{"compound": "HfSe3", "space_group": "P21/m", "method": "rev-vdW-DF2", "cell volume per atom [Å^3/atom]": 23.4}
{"compound": "monoclinic silicon phosphide", "space_group": "C2/m", "lab value": "SiP (Cmc21): band gap 1.71 eV", "method": "HSE06", "calculated smallest direct band-gap energy Eg,dir [eV]": 1.69}
{"compound": "hexagonal PdHfAs (21-30) surface", "space_group": "P-62m", "method": "r2SCAN", "surface energy γ [J/m^2]": 1.17}
{"compound": "monoclinic Ti5MgN6", "space_group": "C2/m", "method": "r2SCAN+DMFT at 600 K with a fixed double counting, paramagnetic", "gap in the paramagnetic DMFT spectral function [eV]": 0.0, "m*/m_band (DMFT)": 1.17, "Sommerfeld coefficient γ per formula unit from DMFT [mJ/(mol K²)]": 11.4, "largest unscreened (instantaneous) local moment along one axis within DMFT [Bohr magnetons]": 1.42, "largest long-lived local moment along one axis in paramagnetic DMFT [Bohr magnetons]": 0.11}
{"compound": "NaLa(CO3)2", "space_group": "Pmc21", "system": "(010) surface", "method": "r2SCAN+rVV10", "surface energy γ [J/m^2]": 0.95}
{"compound": "orthorhombic Ni2GeP (212) surface", "space_group": "Pbcm", "system": "nonmagnetic calculation", "method": "r2SCAN", "surface energy γ [J/m^2]": 1.33}
{"compound": "triclinic Li4MnFe3B4O12", "space_group": "P1", "method": "HSE06", "calculated band gap [eV]": 3.34}
{"compound": "BaAl2SiS6", "space_group": "P1", "system": "(010) surface", "method": "r2SCAN", "surface energy γ [J/m^2]": 0.46}